{"formula": "UTiO5", "sg": "P21", "xc": "r²SCAN+rVV10", "formation energy from the elements [eV/atom]": -3.19}
{"formula": "Hg₂Cl", "sg": "#139", "xc": "r²SCAN+D3", "formation energy from the elements [eV/atom]": -0.46}
{"formula": "K₃VO₄", "sg": "#121", "xc": "r2SCAN meta-GGA", "formation energy from the elements [eV/atom]": -2.31}
{"formula": "NaBaNbTcO₆", "sg": "#216", "xc": "r2SCAN meta-GGA", "formation energy from the elements [eV/atom]": -2.56}
{"formula": "ErVB₄", "sg": "#65", "xc": "DFT (PBE)", "formation energy from the elements [eV/atom]": -0.73}
{"formula": "Ca₂RuO₃Br", "sg": "#63", "xc": "r²SCAN+rVV10", "formation energy from the elements [eV/atom]": -2.22}
{"formula": "Cs3MnCl4", "sg": "R-3m", "xc": "r²SCAN+U", "formation energy from the elements [eV/atom]": -1.87}
{"formula": "V₂OBr₂", "sg": "#164", "xc": "r²SCAN+rVV10", "formation energy from the elements [eV/atom]": -1.52}
{"formula": "K₃TiPt₄", "sg": "#217", "xc": "r2SCAN meta-GGA", "formation energy from the elements [eV/atom]": 0.17}
{"formula": "Li₂AgSb", "sg": "#216", "xc": "r²SCAN+rVV10", "formation energy from the elements [eV/atom]": -0.49}
{"formula": "FeVOF₆", "sg": "#4", "xc": "r²SCAN+rVV10", "formation energy from the elements [eV/atom]": -2.76}
{"formula": "HfFeSb", "sg": "Pnma", "xc": "DFT (PBE)", "formation energy from the elements [eV/atom]": -0.33}
{"formula": "KCdAlAs₂", "sg": "#119", "xc": "r2SCAN meta-GGA", "formation energy from the elements [eV/atom]": -0.49}
{"formula": "low-temperature phase MnBi", "sg": "#194", "xc": "r²SCAN+rVV10", "formation energy from the elements [eV/atom]": -0.05, "measured": "formation enthalpy -19.7 kJ/mol"}
{"formula": "Cs₂ThF₆", "sg": "#147", "xc": "DFT (PBEsol)", "formation energy from the elements [eV/atom]": -3.53}
{"formula": "VWOs", "sg": "#164", "xc": "r2SCAN meta-GGA", "formation energy from the elements [eV/atom]": -0.13}